First-principles data

GGA-PBE gives LiNbO2 in P63/mmc (+3% biaxial strain in the (0001) plane) (remark: doubtful) an average electron effective mass of 0.70 mₑ.
GFN1-xTB (tight binding) gives NbW3Se8 in Pmm2 a density of states N(E) averaged over approximately EF ± 0.4 eV of 0.304 states/eV per atom, a polycrystalline shear modulus in the Voigt-Reuss-Hill approximation of 32.58 GPa and a VRH-averaged elastic modulus E of 81.23 GPa.
rVV10 gives graphite (C) in P63/mmc (+3% biaxial strain in the (0001) plane) (remark: doubtful) a lowest optical phonon frequency at Γ (imaginary shown as negative) of 35.20 cm-1.
r²SCAN predicts that Ga2PAs in No. 156 has a computed VBM–CBM gap of 1.36 eV. In experiments on Ga2PAs (alloy, F-43m), the band gap is 2.0 eV (300 K).